1. SrNi₂F₆ (No. 162): r²SCAN compression modulus 79 GPa
2. LuYO₂(O₂) (No. 8): r2SCAN+rVV10 compression modulus 169 GPa
3. MgCd₂(PO₄)₂ (No. 2): r2SCAN+U compression modulus 78 GPa
4. TiGeO₄ (No. 65): r2SCAN+U+rVV10 compression modulus 248 GPa
5. La4GeTe3 (Cmmm): GGA-PBEsol compression modulus 60 GPa
6. Ag₂FeSnTe₄ (No. 121): r²SCAN compression modulus 43 GPa
7. MgFeTi₄O₁₀ (No. 38): r²SCAN compression modulus 183 GPa
8. LaAu₃Si₂ (No. 63): r²SCAN compression modulus 117 GPa
9. NdAg3Te3 (R-3): r²SCAN compression modulus 38 GPa
10. L12 scandium trialuminide (No. 221): r²SCAN compression modulus 94 GPa; vs experiment: bulk modulus 91.5 GPa (L12 ordered cubic, 298 K)
11. Sc₃MgCu₄ (No. 166): r²SCAN compression modulus 90 GPa
12. InSiS (No. 166): r2SCAN+rVV10 compression modulus 41 GPa